r²SCAN predicts that ScTi₅N₃ in C2/m has an incompressibility of 178 GPa.

r²SCAN predicts that Cs2ZnTe2 in Ibam has an incompressibility of 16 GPa.

r²SCAN+U+rVV10 gives CuTcO₄ in Fd3̄m an incompressibility of 90 GPa.

r²SCAN predicts that YNb₂C₃ in P6₃/mmc has an incompressibility of 232 GPa.

r²SCAN+rVV10 predicts that Na₂Ge(OH)₆ in R3̄ has an incompressibility of 40 GPa.

r²SCAN+U predicts that MnTi₃O₆ in P1 has an incompressibility of 184 GPa.

r²SCAN+rVV10 gives hexagonal GaTe an incompressibility of 26 GPa. When GaTe (C2/m) is measured, the bulk modulus is 30 GPa (lattice constants under pressure).

r²SCAN+rVV10 predicts that orthorhombic BeSiN₂ in Pna2₁ has an incompressibility of 238 GPa.

r²SCAN+rVV10 gives cristobalite-type BPO₄ in I4̄ an incompressibility of 67 GPa. When BPO4 (I-4) is measured, the bulk modulus is 56 GPa (powder, high-pressure X-ray diffraction).

r²SCAN predicts that Sr3SbBO3 in P63/mmc has an incompressibility of 57 GPa.

r²SCAN+U gives Mg₂₄Zn₄CrV₃O₃₂ in I4/mmm an incompressibility of 171 GPa.

r²SCAN predicts that TmAgGe in P6̄2m has an incompressibility of 97 GPa.

r²SCAN predicts that Lu₂PtGa in Fm3̄m has an incompressibility of 106 GPa.

r²SCAN predicts that LaBS3 in Pna21 has an incompressibility of 55 GPa.

r²SCAN+D4 predicts that Ta₃S₂ in I4/mmm has an incompressibility of 77 GPa.

r²SCAN predicts that Mg₂Co₂SnGe in P4/nmm has an incompressibility of 77 GPa.